ordered HgS₀.₂₅Se₀.₇₅ (space group No. 8) by DFT (PBEsol) -> cell volume per atom 28 Å3/atom
NiAs-type PtSn (space group P63/mmc) by DFT (PBEsol) -> lattice constant a 4.123 Å, c-axis lattice parameter 5.441 Å, density 13.01 g/cm3, mean NN distance 2.731 Å [experimental value: a = 4.111, c = 5.446 Å (niggliite), density 13.18 g/cm³ (niggliite, nickeline group)]
BiAlO₃ (space group No. 148) by DFT (PBE) -> ΔE_f -2.1 eV atom⁻¹
WSSe, atomically thin sheet, +2.4% equibiaxial in-plane strain by DFT (PBEsol) -> strain-induced change in total energy 16.80 meV atom⁻¹, mean in-plane 2D stress (positive = tensile) 3.675 N/m
MgZnTe2 (space group Cm), Cm order with 54% unlike pairs by PET-OMat-S (machine-learned potential) -> cell volume per atom 32 Å3/atom
WMoSe4 (space group P-6m2), +1.2% biaxial strain in the (0001) plane by GFN1-xTB (tight binding) -> min. optical phonon freq. at Γ (imag. as negative) 19.32 1/cm
GeS (space group No. 216) by rVV10 -> cell volume per atom 29 Å3/atom [experimental value: GeS (Pnma): volume 20.48 Å³/atom (diffraction)]
Mg₆ZnS₇ (space group No. 166) by DFT (PBE) -> density 2.918 g/cm3, mean NN distance 2.602 Å, lattice constant a 3.687 Å, c-axis lattice parameter 63.16 Å, average distance from the S site to its 6 nearest neighbors 2.606 Å
ordered NbAs₀.₂₅P₀.₇₅ (space group No. 5) by DFT (PBE) -> ΔE_f -0.9 eV atom⁻¹
Ag4CuAl5 (space group P-6m2), -1.5% uniaxial strain along [0001] by EAM (force field) (remark: doubtful: it relaxed to a cell whose proportions differ from the given one's by over 8%) -> strain-induced change in total energy 1.366 meV atom⁻¹, uniaxial stress σ (positive in tension) -1.809 GPa
HfSiO₄ (space group No. 4), ε_biax = -2% in the (001) plane by DFT (PBEsol) -> strain-induced change in total energy 1.289 meV atom⁻¹, average in-plane normal stress (+ tensile, − compressive) -0.490 GPa
ordered Ta₀.₇₅Nb₀.₂₅C (space group No. 166) by DFT-LDA -> cell volume per atom 11 Å3/atom